Calculated properties

| compound | space group | method | remark | result | expt. |
|---|---|---|---|---|---|
| Heusler Co2FeGe | - | LAK | - | net magnetic moment 1.50 μB per atom | saturation moment per atom 1.427 μB (polycrystal, 1.8 K, VSM) |
| Cu4AgPt2 | R3m | SevenNet-0 (machine-learned potential) | - | elastic constant C44 33.44 GPa; Poisson's ratio (Hill average) 0.378; longitudinal speed of sound in a polycrystal 4.120 km/s; transverse speed of sound in a polycrystal 1.822 km/s; elastic Debye temperature 253.3 K | - |
| In2Sn7 | P-31m | rSCAN | - | density of states within about 0.2 eV of the Fermi level 0.422 states/eV per atom | - |
| TaPt2Ni | I4/mmm | EAM (force field) | doubtful: it relaxed to a cell whose proportions differ from the given one's by over 8%; without LO-TO splitting | highest zone-center phonon frequency 213 cm⁻¹ | - |